[GFN1-xTB (tight binding)] BN (space group No. 42): electron effective mass = 0.95 m_e
[DFT-LDA] TaNbO5 (space group No. 6), under 4 GPa pressure: volume = 13.1 Å³/atom
[WC] LaPIn2O6 (space group No. 164): electron effective mass = 1.34 m_e
[DFT (PBEsol)] HfMoN2 (space group P-6m2): volume = 10.6 Å³/atom
[SevenNet-0 (machine-learned potential)] IrPdNi2Si4 (space group Pm) (remark: doubtful: it relaxed to a cell whose proportions differ from the given one's by over 8%): volume = 13.4 Å³/atom
[DFT-LDA] Ge2Al2S5 (space group No. 164) (remark: without LO-TO splitting): highest zone-center phonon = 425 cm-1
[DFT (PBEsol)] Sr5OSe4 (space group I4/mmm): formation energy = -2.09 eV/atom
[DFT (r2SCAN)] Li2AgSn (space group No. 225): density of states within about 0.2 eV of the Fermi level = 0.279 states/eV per atom, mean Fermi velocity = 10.94 10⁵ m/s
[DFT (PBEsol)] B1 PbSe: Poisson's ratio (Hill average) = 0.263, longitudinal speed of sound in a polycrystal = 3.362 km/s, transverse speed of sound in a polycrystal = 1.907 km/s, elastic Debye temperature = 207.1 K [expt.: Poisson's ratio 0.27 (polycrystal), longitudinal speed of sound 3200 m/s (300 K, ultrasonic pulse-echo), transverse speed of sound 1.75 km/s (300 K, ultrasonic pulse-echo), Debye temperature 153 K (rock salt, ceramic, calorimetric, low-temperature heat capacity)]
[DFT (PBE)] Fe5Co4Mn (space group No. 123): magnetic moment = 2.14 μB/atom
[DFT (PBE)] Y2ScInN4 (space group I-4m2): volume = 13.6 Å³/atom
[DFT (PBE)] SrMgTa2N4 (space group No. 119): formation energy = -0.73 eV/atom